Simulation summary

We ran r²SCAN+rVV10 on NaAsTe2 (R-3m) and found that its total magnetic moment per atom is 0.0 μ_B/atom.
When CaLiAs (Pnma, #62) is calculated with r²SCAN+rVV10, the average volume per atom is 20 Å³ per atom.
When PdGe (Pm3̄m, #221) is calculated with DFT (r2SCAN), the transparency bandwidth above the lowest plasmon energy is 0.00 eV, the width of the energy window where the principal components of Re ε differ in sign is 0.00 eV, the C* value in CIELAB colour space is 28, the L* is 89, the red–green coordinate a* is -4 and the color coordinate b* is 27.
When Li2(BF4)F (I41/amd) is calculated with DFT (r2SCAN), the electronic part of the relative permittivity (εel) is 1.85, the lowest optical phonon frequency is 37 cm-1, the top of the phonon spectrum at Γ with the LO–TO correction applied is 1183 cm-1 and the dielectric factor 1/ε∞ − 1/ε0 in the Fröhlich coupling is 0.353.
When SbSeI (C2/m, #12) (gap: own, wavelength: 589, thickness: 500) is calculated with r²SCAN+D4, the refractive-index anisotropy at 589 nm is 2.074.
We ran DFT (PBE) on SnRh₂Ca (Fm3̄m, #225) and found that its average volume per atom is 18 Å³ per atom.
When Ti₅Na₂C₃O₄ (R3̄m, #166) is calculated with DFT (r2SCAN), the calculated electronic band gap is 0.0 eV.
When Ni₄P₁₁ (Cm, #8) is calculated with DFT (r2SCAN), the ΔHf is -0.3 eV/atom.
We ran DFT (r2SCAN) on RbNbIF5 (P1) and found that its density is 3.39 g/cc and its cohesive energy per atom is 4.55 eV/atom.
We ran HSE06+D3 on KC₄N₃ (R32, #155) and found that its calculated minimum direct energy gap is 5.22 eV, its density is 1.44 g/cc and its formation energy with respect to competing phases is 352 meV/atom.
When TlSe-type TlS is calculated with DFT (r2SCAN), the average volume per atom is 27 Å³ per atom. As measured, TlS (I4/mcm) has a volume of 25.76 Å³/atom (diffraction).
When CuRbS (Cmcm, #63) is calculated with r²SCAN+rVV10, the density is 3.14 g/cc, the formation energy with respect to competing phases is 44 meV/atom and the cohesive energy per atom is 3.49 eV/atom.